Simulation summary

RuNi2Si6 (P-3m1) by GGA-PBEsol -> formation enthalpy -0.44 eV per atom
Ag2Cu3 (R-3m) by r²SCAN (remark: doubtful: it includes the strain energy of another functional's geometry) -> formation enthalpy 0.12 eV per atom
Ag2Ni3Sn2 (Cm) by MACE-MPA-0 (machine-learned potential) -> shear modulus (VRH average) 24.91 GPa, Young's modulus (Voigt–Reuss–Hill average) 67.93 GPa, ν_H 0.363, longitudinal sound speed in the polycrystalline material 3.658 km/s, S-wave velocity of the polycrystalline material 1.694 km/s, Debye characteristic temperature from elastic data 220.1 K
CrSBr (Pmmn) by vdW-DF-cx -> net magnetization 1.00 μ_B/atom; vs observed: saturation moment per atom = 0.9167 μB (orthorhombic layered van der Waals, single crystal, in a saturating field, magnetization)
HfZrSi2O8 (C2/m) by GGA-PBEsol (remark: doubtful) -> electron band mass 1.18 m_0
intermetallic TaMoIrCo5 (Amm2), (001) plane strained biaxially by +2% by GGA-PBE -> longest Ir–X distance (X = first-shell neighbor) 2.700 angstrom, relative change in the (001) interplanar spacing -1.389 %
ScNaF4 (scandium sodium fluoride) (R-3m) by GGA-PBE -> volume 12.7 Å3/atom; vs observed: ScNaF4 (P31): volume = 12.50 Å³/atom (293 K, diffraction)
CuZn2I6, sheet by GGA-PBE -> work function φ 5.56 eV